Simulation summary

cristobalite-type BAsO4 (space group I-4), at 3 GPa
functional: PBE
remark: doubtful
hole eff. mass (directional harmonic avg.): 2.337 m₀

AlB2-type TaB2
functional: PET-OMAD-S (machine-learned potential)
volume per atom: 9.0 A^3/atom
experiment: volume = 8.90 Å³/atom (diffraction)

cubic ReO3, at p = 15 GPa
functional: PBEsol
stiffness matrix element C44: 62.35 GPa
Poisson's ratio (Hill): 0.313
isotropic aggregate VP: 8.173 km/s
isotropic aggregate VS: 4.266 km/s
Debye temperature from elastic wave velocities: 609.3 K
experiment: ReO3 (ReO3 type, Pm-3m) at ambient pressure: C44 = 68 GPa (single crystal, 303 K, free vibration resonance), Debye temperature = 544 K (single crystal, 78 K, from elastic constants); ReO3 (cubic, Pm-3m) at ambient pressure: Poisson's ratio = 0.235 (293 K, Hill average from single-crystal elastic constants, resonance)

NaCl-type LaP, at p = 2 GPa
functional: r2SCAN
volume per atom: 27.3 A^3/atom
experiment: LaP (Fm-3m) at ambient pressure: volume = 27.34 Å³/atom (diffraction)